DFT results

- AgBr (silver monobromide) (F-43m): DFT (PBEsol) ρ_calc 5.363 g cm⁻³, mean nearest-neighbour distance 2.663 Å, cell length a 6.150 Å, mean distance between the silver site and the 4 closest atoms 2.663 Å [measured: AgBr (NaCl structure, Fm-3m): density = 6.5 g/cm³]
- Li8SrCdB4O12 (P2/m): PBE+D3(BJ) (remark: doubtful: it includes the strain energy of another functional's geometry) ΔH_f -2.3 eV/atom
- simple cubic elemental antimony, at 1 GPa: DFT (PBE) cell length a 3.089 Å, ρ_calc 6.857 g cm⁻³, mean nearest-neighbour distance 3.089 Å, shortest Sb nearest-neighbour distance 3.089 Å, longest Sb bond length in the first coordination shell 3.089 Å, volume strain ε_V -1.688 % [measured: Sb (Pm-3m) at ambient pressure: a = 3.16 Å (diffraction); Sb (R-3m) at ambient pressure: density = 6.69 g/cm³ (300 K)]
- Sr2ZrRuO6 (P4/mmm): DFT (PBE) (remark: doubtful) ΔH_f -2.5 eV/atom
- CuIn5O8 (F-43m), +1% uniaxial strain along [001]: DFT (PBEsol) density of states within about 0.4 eV of the Fermi energy 0.216 states/eV per atom
- Pb2HfZrO6 (P4/mmm), at 3 GPa: DFT (PBEsol) volume strain ε_V -1.635 %
- Co2ZrSi2 (I4/mmm), -1.5% uniaxial strain along [001]: DFT (PBE) density of states within about 0.2 eV of the Fermi energy 0.569 states/eV per atom, energy relative to the unstrained structure 2.502 meV atom⁻¹, σ_uniaxial (tensile > 0) -3.709 GPa
- Li2BiNbO6 (P4/m): DFT (PBEsol) (remark: without LO-TO splitting) maximum zone-center phonon frequency (no LO-TO splitting) 787 cm^-1
- HfTiSe4 (P-4m2): MACE-MPA-0 (machine-learned potential) (remark: without LO-TO splitting) maximum zone-center phonon frequency (no LO-TO splitting) 217 cm^-1
- rock-salt indium mononitride (Fm-3m), started as Pmmn: PBE+D3 (remark: doubtful: it includes the strain energy of another functional's geometry) energy difference ΔE with respect to the zincblende phase 173.0 meV atom⁻¹
- Al3As2Sb (P3m1): DFT (PBEsol) (remark: doubtful) average electron effective mass 0.10 m_0
- FePt2Ni9 (P4/mmm): LDA (VWN) net magnetization 0.7 μB per atom
- PtCuAl4 (Cmmm): DFT (PBEsol) average volume per atom 17 Å³/atom
- K2FeTe2O6 (C2/m): PBE+U net magnetization 0.0 μB per atom
- BaMnGe (P4/nmm): DFT (PBE) density of states within about 0.2 eV of the Fermi energy 0.508 states/eV per atom, highest spin magnetic moment among all atomic sites 3.412 μB [measured: ordered moment = 3.7 μB (powder, for Mn, neutron diffraction)]
- CdSnO2 (P4mm): DFT (LDA) ΔH_f -1.2 eV/atom
- Sc3In2N5 (R-3m): PBE+rVV10L (remark: doubtful: it includes the strain energy of another functional's geometry) ΔH_f -1.1 eV/atom
- FePtNi (I4mm), on the lattice of FeCoNi: DFT (PBE) mean nearest-neighbour distance 2.388 Å, mean distance between the platinum site and the 14 closest atoms 2.643 Å
- MgInB2C2 (Pmm2): PET-MAD-S 1.6 (machine-learned potential) average volume per atom 12 Å³/atom
- TiSn2SiO8 (Cmm2): DFT (PBEsol) average volume per atom 11 Å³/atom
- In2GaSb2As (Cm): DFT (PBE) mean distance between the arsenic site and the 4 closest atoms 2.650 Å
- GaAlPSb (I212121), +5.4% shear strain between [100] and [001]: PBE0@PBE computed VBM–CBM gap 1.5 eV
- GeTi3O8 (C2/m): PET-MAD-S 1.6+D3(BJ) (machine-learned potential) average volume per atom 10 Å³/atom
- NiTiF6 (Fm-3m), on the lattice of NiZrF6: PET-OMat-S (machine-learned potential) lowest zone-centre optic mode frequency (negative when imaginary) 90.58 cm^-1
- Cs5Cl3Br2 (Cmmm), +2% uniaxial strain along [010], other dimensions held: DFT (PBEsol) directionally averaged hole effective mass (harmonic mean) 1.216 m_0, energy relative to the unstrained structure 1.099 meV atom⁻¹, σ_uniaxial (tensile > 0) 0.552 GPa
- Ni2Ge (P63/mmc): DFT (PBEsol) density of states within about 0.2 eV of the Fermi energy 0.604 states/eV per atom
- TiSn3S4Se4 (Cm), -1.5% uniaxial strain along [100]: DFT (r2SCAN) average volume per atom 25 Å³/atom
- TaReS4 (P-6m2): PBE+D3(BJ) average volume per atom 18 Å³/atom
- NaLaTi2O6 (sodium lanthanum titanate) (I-42m), +2.4% biaxial strain in the (100) plane: SevenNet-l3i5+D3(BJ) (machine-learned potential) average volume per atom 12 Å³/atom
- hexagonal vanadium diboride, at 16 GPa: MS2 density of states within about 0.2 eV of the Fermi energy 0.364 states/eV per atom, mean magnitude of the group velocity on the Fermi surface 5.309 10⁵ m/s
- Sn4GeSi3 (R3m): GFN1-xTB (tight binding) average volume per atom 28 Å³/atom
- GaBi (gallium bismide) (Pm-3m): DFT (r2SCAN) density of states within about 0.2 eV of the Fermi energy 0.530 states/eV per atom